We ran r2SCAN meta-GGA on cubic mercury telluride in F-43m and found that its V/N is 35.5 A^3/atom. In the lab, it shows a volume of 33.70 Å³/atom (diffraction).
When MgCaF4 in P21/c is calculated with r2SCAN meta-GGA, the V/N is 12.3 A^3/atom.
When CaSc2O4 (calcium scandate) in Fd-3m is calculated with r2SCAN meta-GGA, the V/N is 13.3 A^3/atom. As measured, CaSc2O4 (Pnma) has a volume of 12.20 Å³/atom (diffraction).
When Zr2PS in R3m is calculated with r2SCAN meta-GGA, the V/N is 18.4 A^3/atom.
When PdTi2C in P63/mmc is calculated with r2SCAN meta-GGA, the V/N is 13.1 A^3/atom.
We ran r2SCAN meta-GGA on CeLi2As2 in P-3m1 and found that its V/N is 21.5 A^3/atom.
We ran DFT (PBEsol) on CuBiAg2Se4 in I-4 and found that its V/N is 25.7 A^3/atom.
We ran r2SCAN meta-GGA on ScTbS3 in Pnma and found that its V/N is 21.4 A^3/atom.